{"compound": "MnP-type iridium monosilicide", "experiment": "volume 13.99 Å³/atom (diffraction)", "method": "SevenNet-l3i5 (machine-learned potential)", "V/N [Å³/atom]": 14.3}
{"compound": "Ta-Nb-W-Al compound Ta2NbW3Al2", "space_group": "No. 5", "method": "DFT (r2SCAN)", "V/N [Å³/atom]": 16.3}